{"compound": "inverse Heusler Mn2CoSi", "method": "WC", "mean density of states in a window of roughly ±0.2 eV centred on E_F [states/eV per atom]": 0.753, "Fermi-surface average of v_F [10⁵ m/s]": 1.395, "spin polarisation in the vicinity of the Fermi level [%]": 98.28, "maximum spin magnetic moment on a single atom [μB]": 2.463}
{"compound": "aluminum indium sulfide AlInS2", "space_group": "R-3m", "method": "DFT (PBEsol)", "mean atomic volume [Å³/atom]": 20}
{"compound": "ZrNbSi2Bi2", "space_group": "P4mm", "method": "M06-SX", "mean density of states in a window of roughly ±0.2 eV centred on E_F [states/eV per atom]": 0.201}
{"compound": "Cd2Al2SiGeO8F2", "space_group": "C2", "system": "-0.8% uniaxial strain along [010]", "method": "PBEsol+D3(BJ)", "calculated band gap [eV]": 2.6}
{"compound": "Co-Ir compound Co5Ir2", "space_group": "C2/m", "method": "PET-OMat-S (machine-learned potential)", "bulk modulus B_0 [GPa]": 85}
{"compound": "Ti2TaNbCu2Al10", "space_group": "I4/mmm", "method": "GAM", "mean atomic volume [Å³/atom]": 15}
{"compound": "SiCl4", "space_group": "I-43m", "system": "external pressure of 1.5 GPa", "method": "DFT-LDA", "calculated band gap [eV]": 5.2}
{"compound": "cubic BaSnO3", "space_group": "Pm-3m", "system": "external pressure of 2 GPa", "method": "DFT-LDA", "Voigt-Reuss-Hill Poisson ratio ν_VRH": 0.232, "polycrystalline longitudinal elastic wave velocity v_l [km/s]": 6.572, "isotropic aggregate V_S [km/s]": 3.881, "Debye temperature from elastic constants [K]": 534.7, "measured": "BaSnO3 (Pm-3m): Debye temperature = 497 K (single crystal, calorimetric, flux-grown, undoped); BaSnO3 (Pm-3m) at ambient pressure: Poisson's ratio = 0.221 (polycrystal, 95% dense, ultrasonic pulse-echo); BaSnO3 (cubic, Pm-3m) at ambient pressure: longitudinal speed of sound = 6373 m/s (ceramic, ultrasonic pulse-echo), transverse speed of sound = 3333 m/s (single crystal, 298 K)"}
{"compound": "GeO", "space_group": "P4/nmm", "method": "HSE06 hybrid DFT", "photon energy at which the absorption coefficient reaches 10 μm⁻¹ [eV]": 3.363, "power reflection coefficient at 589 nm [%]": 20.03, "refractive index at a wavelength of 589 nm": 2.620, "k at 589 nm": 0.000, "refractive index at a wavelength of 193 nm": 2.476, "k at 193 nm": 1.076, "measured": "GeO (amorphous): refractive index = 1.78"}
{"compound": "CuAlSSe", "space_group": "I212121", "system": "under biaxial strain of +2% in the (010) plane", "method": "HSE06 hybrid DFT", "a-axis length [Å]": 5.333, "unit-cell parameter b [Å]": 5.608, "c-axis length [Å]": 10.97, "ρ [g/cm3]": 4.079, "average distance from each atom to its closest neighbor [Å]": 2.329, "shortest center-to-vertex distance in the Cu coordination polyhedron [Å]": 2.351}
{"compound": "Cs2SCl2Br4", "space_group": "I4/mmm", "method": "LC-ωPBE", "calculated band gap [eV]": 6.7}
{"compound": "Mg5ZnS4Te2", "space_group": "P3m1", "method": "DFT (PBEsol)", "calculated lowest direct band-gap energy E_dir [eV]": 0.695}
{"compound": "barium silver aluminum selenide BaAg2AlSe4", "space_group": "I-42m", "method": "r2SCAN meta-GGA", "formation energy from the elements [eV per atom]": -1.0}
{"compound": "MgCdSeTe", "space_group": "R3m", "system": "under biaxial strain of -2% in the (10-10) plane", "method": "GW (G0W0 from r²SCAN)", "calculated band gap [eV]": 2.2}
{"compound": "Si4CSn3", "space_group": "Cm", "system": "external pressure of 1.5 GPa", "method": "HSE06 hybrid DFT", "calculated band gap [eV]": 0.0}
{"compound": "C16H16N2S4", "space_group": "P-1", "system": "at 4 GPa", "method": "HSE06+D3", "average electron effective mass [mₑ]": 1.63}
{"compound": "NaICl2", "space_group": "P63/mmc", "method": "G0W0+BSE", "binding energy E_bind of the lowest momentum-direct exciton [eV]": 1.718, "BSE refractive index at 589 nm": 1.775}
{"compound": "RbTiPO5", "space_group": "Pna21", "system": "external pressure of 5 GPa", "method": "PET-MAD-S 1.6+D3(BJ) (machine-learned potential)", "mean atomic volume [Å³/atom]": 13, "measured": "RbTiPO5 (Pna21) at ambient pressure: volume = 14.00 Å³/atom (diffraction)"}
{"compound": "yttrium lutetium tantalum oxide YLu2TaO7", "space_group": "Cmcm", "system": "with the lattice vectors of LaLu2TaO7", "method": "HSE06 hybrid DFT", "calculated lowest direct band-gap energy E_dir [eV]": 5.037}
{"compound": "Rh-Al compound RhAl5", "space_group": "P-3m1", "method": "r²SCAN+SOC", "mean density of states in a window of roughly ±0.2 eV centred on E_F [states/eV per atom]": 0.437}
{"compound": "wurtzite InAs", "method": "DFT-LDA", "remark": "without LO-TO splitting", "top zone-centre optical mode [cm⁻¹]": 221, "measured": "InAs (P63mc): highest zone-centre phonon = 217.2 cm⁻¹ (nanostructure, 78 K, Raman scattering)"}
{"compound": "Sn2Ge5Se3Te4", "space_group": "Cm", "method": "DFT (PBEsol)", "mean atomic volume [Å³/atom]": 26}
{"compound": "magnesium gold fluoride MgAuF5", "space_group": "P-1", "method": "DFT (PBEsol)", "arithmetic mean of the Voigt and Reuss shear moduli [GPa]": 19.65, "Young's modulus (Voigt–Reuss–Hill average) [GPa]": 49.43, "Voigt-Reuss-Hill Poisson ratio ν_VRH": 0.258, "polycrystalline longitudinal elastic wave velocity v_l [km/s]": 3.332, "isotropic aggregate V_S [km/s]": 1.904}
{"compound": "La-Ru-Sn compound La3Ru2Sn3", "space_group": "C2/m", "method": "r²SCAN+SOC", "mean density of states in a window of roughly ±0.2 eV centred on E_F [states/eV per atom]": 0.551}